pyrope (Mg3Al2Si3O12): theory against experiment

### Mean speed of sound
| source | value | notes |
|---|---|---|
| DFT (r2SCAN) | 5.71 km/s | calculated |
| measured | 5.589 km/s | measured elastic constants |

### Volume
| source | value | notes |
|---|---|---|
| DFT (r2SCAN) | 9.38 Å³/atom | calculated |
| RPBE | 9.94 Å³/atom | calculated |
| DFT (PBEsol) | 9.42 Å³/atom | calculated |
| DFT (LDA) | 9.14 Å³/atom | calculated |
| r²SCAN0 | 9.21 Å³/atom | calculated |
| SCAN | 9.3 Å³/atom | calculated |
| AM05 | 9.49 Å³/atom | calculated |
| vdW-DF2 | 9.94 Å³/atom | calculated |
| hybrid DFT (HSE06) | 9.37 Å³/atom | calculated |
| optB88-vdW | 9.56 Å³/atom | calculated |
| rVV10 | 9.7 Å³/atom | calculated |
| r²SCAN+D4 | 9.31 Å³/atom | calculated |
| MS2 | 9.34 Å³/atom | calculated |
| optB86b-vdW | 9.52 Å³/atom | calculated |
| measured | 9.36 Å³/atom | 30 K, diffraction |
| measured | 9.40 Å³/atom | diffraction |
| measured | 9.40 Å³/atom | diffraction |
| measured | 9.40 Å³/atom | 298 K, diffraction |

### Poisson's ratio
| source | value | notes |
|---|---|---|
| revPBE | 0.275 | calculated |
| revPBE+D3 | 0.268 | calculated |
| AM05 | 0.273 | calculated |
| DFT (PBEsol) | 0.275 | calculated |
| PBE0 | 0.277 | calculated |
| vdW-DF-cx | 0.271 | calculated |
| r²SCANh | 0.273 | calculated |
| vdW-DF3-opt2 | 0.274 | calculated |
| hybrid DFT (HSE06) | 0.277 | calculated |
| RPBE | 0.276 | calculated |
| rev-vdW-DF2 | 0.274 | calculated |
| optB88-vdW | 0.275 | calculated |
| DFT (LDA) | 0.279 | calculated |
| r²SCAN+rVV10 | 0.272 | calculated |
| measured | 0.27 | pyrope, 298 K |
| measured | 0.28 | pyrope garnet |

### Formation energy
| source | value | notes |
|---|---|---|
| PBE0 | -2.975 eV/atom | calculated |
| rVV10 | -3.009 eV/atom | calculated |
| DFT (PBE) | -2.818 eV/atom | calculated |
| revPBE+D3 | -2.846 eV/atom | calculated |
| optB88-vdW | -3.109 eV/atom | calculated |
| HSEsol | -3.063 eV/atom | calculated |
| B3LYP | -3.113 eV/atom | calculated |
| revTPSS | -2.917 eV/atom | calculated |
| DFT (PBEsol) | -2.927 eV/atom | calculated |
| DFT (r2SCAN) | -3.112 eV/atom | calculated |
| hybrid DFT (HSE06) | -2.965 eV/atom | calculated |
| r²SCAN+rVV10 | -3.169 eV/atom | calculated |
| DFT (LDA) | -3.222 eV/atom | calculated |
| r²SCAN+D3 | -3.159 eV/atom | calculated |
| measured | -6285 kJ/mol, or -3.257 eV/atom | formation enthalpy, pyrope, 298.15 K |
| measured | -6286.5 kJ/mol, or -3.2578 eV/atom | formation enthalpy, pyrope, 298 K |
| measured | -6298 kJ/mol, or -3.2636 eV/atom | formation enthalpy, pyrope, 298 K |
| measured | -6290.8 kJ/mol, or -3.26 eV/atom | formation enthalpy, pyrope, 298 K, calorimetric |

### Bulk modulus
| source | value | notes |
|---|---|---|
| DFT (LDA) | 178 GPa | calculated |
| rev-vdW-DF2 | 163 GPa | calculated |
| PBE0 | 173 GPa | calculated |
| revTPSS | 167 GPa | calculated |
| B3LYP | 160 GPa | calculated |
| r²SCAN+D4 | 178 GPa | calculated |
| SCAN | 180 GPa | calculated |
| r²SCAN0 | 184 GPa | calculated |
| vdW-DF-cx | 165 GPa | calculated |
| DFT (PBEsol) | 166 GPa | calculated |
| PET-MAD, Reuss's bound at 300 K, on a structure that the potential relaxed and DFT didn't | 158 GPa | calculated |
| DFT (r2SCAN) | 175 GPa | calculated |
| DFT (PBE) | 156 GPa | calculated |
| hybrid DFT (HSE06) | 172 GPa | calculated |
| measured | 177 GPa | 298 K, adiabatic |
| measured | 171 GPa | pyrope, 300 K, synthetic sample, K' refined |
| measured | 165.8 GPa | pyrope, from measured single-crystal elastic constants |

### Transverse speed of sound
| source | value | notes |
|---|---|---|
| DFT (r2SCAN) | 5.13 km/s | calculated |
| measured | 5.02 km/s | pyrope |
| measured | 5.079 km/s | 295 K, Voigt-Reuss-Hill average of measured elastic constants |

### Longitudinal speed of sound
| source | value | notes |
|---|---|---|
| DFT (r2SCAN) | 9.17 km/s | calculated |
| measured | 8.96 km/s | pyrope, 298 K |

### Shear modulus
| source | value | notes |
|---|---|---|
| r²SCAN0 | 98.5 GPa | calculated |
| AM05 | 86.1 GPa | calculated |
| r²SCAN+D4 | 95.8 GPa | calculated |
| rev-vdW-DF2 | 87.2 GPa | calculated |
| hybrid DFT (HSE06) | 90.1 GPa | calculated |
| rVV10 | 83.6 GPa | calculated |
| DFT (PBEsol) | 88 GPa | calculated |
| optB86b-vdW | 88.3 GPa | calculated |
| PBE0 | 90.7 GPa | calculated |
| DFT (r2SCAN) | 94 GPa | calculated |
| DFT (LDA) | 92.5 GPa | calculated |
| DFT (PBE) | 81.7 GPa | calculated |
| BEEF-vdW | 89.1 GPa | calculated |
| r²SCAN+D3 | 97 GPa | calculated |
| measured | 92 GPa | pyrope garnet |
| measured | 90 GPa | garnet |
| measured | 89 GPa | pyrope, garnet, single crystal, 298 K |

### Lattice constant a
| source | value | notes |
|---|---|---|
| HSEsol | 11.38 Å | calculated |
| HSE06+D3 | 11.35 Å | calculated |
| vdW-DF2 | 11.67 Å | calculated |
| DFT (PBE) | 11.57 Å | calculated |
| DFT (LDA) | 11.35 Å | calculated |
| hybrid DFT (HSE06) | 11.44 Å | calculated |
| MS2 | 11.43 Å | calculated |
| PBE0 | 11.45 Å | calculated |
| vdW-DF-cx | 11.5 Å | calculated |
| rVV10 | 11.58 Å | calculated |
| LAK | 11.47 Å | calculated |
| DFT (PBEsol) | 11.47 Å | calculated |
| DFT (r2SCAN) | 11.44 Å | calculated |
| optB86b-vdW | 11.51 Å | calculated |
| measured | 11.441 Å | 100 K, diffraction |
| measured | 11.456 Å | 298 K, diffraction |
| measured | 11.441 Å | 30 K, diffraction |
| measured | 11.53 Å | pyrope garnet |